wurtzite magnesium telluride, (0001) in-plane biaxial strain of +1%, no out-of-plane cell relaxation / HSE06 / computed bandgap 3.0 eV [expt.: unstrained MgTe (β, wurtzite, P63mc): band gap = 3.49 eV (direct)]
Al1 Ga1 In1 O6 Sc1 (space group R3), -0.75% [0001] uniaxial strain / AM05 / computed bandgap 3.1 eV
O6 Pb1 Sr1 Ti2 (space group Pmm2), constrained to the BaPbTi2O6 lattice / PBEsol / computed bandgap 2.1 eV [expt.: Pb0.5Sr0.5TiO3 (alloy): optical gap = 3.55 eV (film)]
Bi1 S1 Sb1 Te2 (space group Cm), (100) in-plane biaxial strain of +1.6%, no out-of-plane cell relaxation / PBE+D3(BJ) / computed bandgap 0.2 eV
Mo2 S1 Se2 Te1 (space group Cm) / r²SCAN+D3(BJ) / computed bandgap 0.5 eV
lithium iodide (space group P6_3mc) / HSE06@PBE / computed bandgap 5.2 eV [expt.: LiI (P63mc): optical gap = 6.12 eV (film, exciton spectrum)]
Mg5 O6 Zn1 (space group Cmmm) / mBJ / computed bandgap 4.6 eV
matlockite-type BaFI (space group P4/nmm) / PBE / computed bandgap 4.0 eV
As1 Sb1 Se1 Te2 (space group R3m) / GW (G0W0 from PBE) (remark: doubtful: the step to a band edge, which was taken from another method's bands, may not hold here) / computed bandgap 0.3 eV
Mo2 S3 Se5 W2 (space group P3m1), (0001) plane strained biaxially by +1.6% / HSE06@PBE / computed bandgap 0.9 eV
MnFePtPd (space group P4mm) / r²SCAN (remark: not the ground state) / computed bandgap 0.0 eV
Au1 Co1 Cu2 Sn4 (space group P3m1), -2% [11-20] uniaxial strain / PBE / computed bandgap 0.0 eV